First-principles data

Crystal & Symmetry & System & Method & Remark & Formation energy [eV per atom] & measured \\
\hline
RhGe$_{4}$ & P3$_{1}$21, trigonal & - & PET-OMat-S (machine-learned potential) & - & -0.18 & - \\
ThP$_{2}$S$_{6}$ & P4$_{2}$/m, tetragonal & - & DFT (PBEsol) & - & -0.88 & - \\
CaP4 & P21/c & - & vdW-DF3-opt2 & doubtful: it includes the strain energy of another functional's geometry & -0.51 & - \\
HfZrN2 & Pmmn & - & hybrid DFT (HSE06) & doubtful: it includes the strain energy of another functional's geometry & -1.78 & - \\
Pd4NiIn5 & P4/mmm & - & r2SCAN+rVV10 & - & -0.49 & - \\
Sn$_{4}$Cd$_{2}$Se$_{5}$S & Cmmm, orthorhombic & - & r2SCAN+rVV10 & - & -0.50 & - \\
Sb$_{2}$STe$_{2}$ & P2/m, monoclinic & 2D sheet, layer count 1 & rev-vdW-DF2 & - & -0.11 & - \\
Pb$_{2}$BaS$_{3}$ & P$\bar{3}$m1, trigonal & - & r2SCAN+rVV10 & - & -1.31 & - \\
Nb3Te4 & P63/m & - & DFT (r2SCAN) & - & -0.56 & - \\
Al$_{2}$GaLa$_{2}$Si$_{3}$ & Pm, monoclinic & - & hybrid DFT (HSE06) & - & -0.51 & - \\
SrCa2Mg3O6 & C2/m & - & SCAN & doubtful: it includes the strain energy of another functional's geometry & -2.97 & - \\
NiRh$_{3}$Ru$_{4}$ & P$\bar{6}$m2, hexagonal & - & MACE-MPA-0 (machine-learned potential) & - & 0.02 & - \\
GaInB$_{4}$As$_{6}$ & Cm, monoclinic & - & WC & doubtful: it includes the strain energy of another functional's geometry & 0.06 & - \\
Ga$_{2}$Ru$_{2}$Sc & P4/mbm, tetragonal & - & DFT (PBEsol) & - & -0.50 & - \\
Al$_{8}$NbTi$_{3}$ & Cm, monoclinic & - & MS-PBEl & doubtful: it includes the strain energy of another functional's geometry & -0.42 & - \\
Al$_{3}$PdY$_{3}$Si$_{2}$ & P$\bar{6}$2m, hexagonal & - & DFT-LDA & doubtful: it includes the strain energy of another functional's geometry & -0.86 & - \\
Ni$_{3}$CoTaZr & R3m, rhombohedral & - & DFT (PBEsol) & - & -0.31 & - \\
MoTiSe$_{4}$ & Cm, monoclinic & - & r2SCAN+D3(BJ) & - & -0.89 & - \\
HfV2P & Cmcm & - & DFT (r2SCAN) & - & -0.87 & - \\
MgZr2Ir3 & P4/mmm & - & hybrid DFT (HSE06) & doubtful: it includes the strain energy of another functional's geometry & -0.89 & - \\
tetragonal perovskite HfSrO$_{3}$ & - & - & WC & doubtful: it includes the strain energy of another functional's geometry & -3.42 & HfSrO3 (Pnma): formation enthalpy -426.26 kcal/mol (298 K) \\
Cd8Zr3TiO16 & P2 & - & DFT-LDA & doubtful: it includes the strain energy of another functional's geometry & -2.25 & - \\
CaInN & P4/nmm & - & MS0 & doubtful: it includes the strain energy of another functional's geometry & -0.58 & - \\
Mg2Pd & I4/mcm & - & r2SCAN+SOC & doubtful: it includes the strain energy of another functional's geometry & -0.53 & - \\
KCs$_{5}$H$_{4}$F$_{2}$ & C2/m, monoclinic & - & DFT (PBEsol) & - & -1.01 & - \\
TiCs$_{2}$Br$_{5}$I & I4mm, tetragonal & - & PET-MAD-S 1.6 (machine-learned potential) & - & -1.82 & - \\
Zn$_{2}$YBaGe$_{2}$ & P$\bar{3}$m1, trigonal & - & r2SCAN+SOC & doubtful: it includes the strain energy of another functional's geometry & -0.66 & - \\
ZnHf$_{2}$C & P6$_{3}$/mmc, hexagonal & - & DFT (PBEsol) & - & -0.57 & - \\
Cd4ZnS5 & Imm2 & - & hybrid DFT (HSE06) & - & -0.77 & - \\
Sc2Se3 & P21/m & - & PET-OMat-S (machine-learned potential) & - & -1.68 & - \\
Al$_{3}$NiY & Pnma, orthorhombic & - & MACE-MPA-0 (machine-learned potential) & - & -0.61 & formation enthalpy -299 kJ/mol (high-temperature direct synthesis calorimetry) \\
CaC$_{2}$N$_{2}$S$_{2}$ & C2/c, monoclinic & - & DFT (PBEsol) & - & -0.43 & - \\